Crystal  Symmetry  Case  experiment  Theory  Remark  Calculated lowest direct bandgap [eV]
silver aluminum telluride  No. 122  -1.5% uniaxial strain along [100]  unstrained AgAlTe2 (I-42d): band gap = 2.27 eV (300 K, room-temperature measurement quoted from Tell et al.)  LDA  -  1.117
SnSb2Te4  -  sheet, +6% uniaxial strain in its plane, at right angles to a shortest lattice vector, other dimensions held  -  PBE0@PBE  -  1.270
ordered Mg<sub>0.5</sub>Zn<sub>0.5</sub>O  No. 156  at 15 GPa  Mg0.5Zn0.5O (alloy, P63mc): band gap = 4.5 eV (film)  HSE06+D3(BJ)-ATM  -  3.758
BBe<sub>2</sub>F<sub>2</sub>O<sub>3</sub>Rb  No. 155  -  optical gap = 7.75 eV (UV absorption edge)  PBEsol  -  5.860
ordered Hf<sub>0.75</sub>Zr<sub>0.25</sub>Se<sub>2</sub>  No. 115  -  -  HSE06@PBE  -  0.993
titanium orthosilicate  No. 51  +1.5% biaxial strain in the (001) plane  -  PBE  -  3.346
N<sub>3</sub>NaSi<sub>2</sub>  No. 36  -  -  PBEsol+D3  -  4.338
CdS<sub>3</sub>Zn<sub>2</sub>  No. 156  +2.4% biaxial strain in the (0001) plane  -  PBE0  -  3.091
ordered Zr<sub>0.5</sub>Ti<sub>0.5</sub>O<sub>2</sub>  No. 11  -  Zr0.5Ti0.5O2 (alloy, Pbcn): band gap = 3.65 eV (diffuse reflectance at room temperature)  PBEsol  -  3.346
ordered Hf<sub>0.25</sub>Zr<sub>0.25</sub>Ti<sub>0.5</sub>S<sub>2</sub>  No. 6  -  -  PBE0+D3(BJ)-ATM  -  1.992
HfTi3O8  Cmmm  +1.5% biaxial strain in the (010) plane  -  HSE06  -  3.547
CuF<sub>8</sub>SbSn<sub>2</sub>  No. 99  -  -  rev-vdW-DF2  -  1.669
Nb<sub>2</sub>O<sub>9</sub>Pb<sub>3</sub>Sr  No. 164  -  -  BLYP  -  2.645
NaO<sub>6</sub>ScTi<sub>2</sub>  No. 123  -  -  PBEsol  -  1.896
antimony trisulfide  No. 12  -3% uniaxial strain along [100]  unstrained Sb2S3 (Pnma): smallest direct gap = 1.72 eV (single crystal, direct, optical absorption)  revPBE+D3(BJ)  doubtful: the k-points may have missed a band edge, or a crossing of bands  0.645
Bi2S3  -  sheet, +1.5% uniaxial strain along a shortest lattice vector  -  PBEsol  -  1.378
lithium gallate  No. 194  -  LiGaO2 (orthorhombic, Pna21): band gap = 5.6 eV  vdW-DF-cx  -  2.749
ordered AlSe<sub>0.75</sub>S<sub>0.25</sub>  No. 156  -  -  B3LYP  -  3.576
ordered BaZr<sub>0.5</sub>Ti<sub>0.5</sub>O<sub>3</sub>  No. 99  -  -  LDA  -  1.973
PdPtS<sub>2</sub>Se<sub>2</sub>  -  sheet  -  PBEsol  -  1.384
BaBiNaO<sub>6</sub>Zr  No. 216  +1% biaxial strain in the (001) plane, other dimensions held  -  HSE06@PBE  -  2.958
Al<sub>2</sub>InN<sub>3</sub>  No. 8  -  -  PBE0@PBE  -  3.465
Cu<sub>2</sub>S<sub>2</sub>Se<sub>2</sub>W  No. 3  +4.5% uniaxial strain along [010]  -  B3LYP  -  2.726
beta-Si3N4  P63/m  +2.25% shear strain between [0001] and [11-20]  unstrained Si3N4 (cubic spinel, Fd-3m): band gap = 4.8 eV (powder, soft X-ray absorption and emission spectroscopy)  HSE06@PBE  -  5.963
Na<sub>2</sub>Nb<sub>2</sub>O<sub>3</sub>Se<sub>3</sub>  No. 146  -  -  LAK  -  1.108
SnCdSSe  -  sheet, on the lattice of SnGeSSe  -  PBE  doubtful: the gap is so narrow that the bands may be crossed or inverted  0.805
Pb3S2Se  P3m1  at 4 GPa  -  LDA (VWN)  -  0.875
Ba3SrZr2O8  Amm2  -  -  rSCAN  -  3.705
AgLuSe<sub>2</sub>  No. 19  +2.4% uniaxial strain along [100]  -  HSE06@PBE  -  2.209
AlBN<sub>2</sub>  No. 189  at 4 GPa  -  HSE06@PBE  -  3.578
Br<sub>6</sub>Cs<sub>3</sub>Sc  No. 225  -  -  r2SCAN  -  3.829
lithium tetrafluoroaluminate  No. 65  -  -  GW (G0W0@PBE)  -  12.13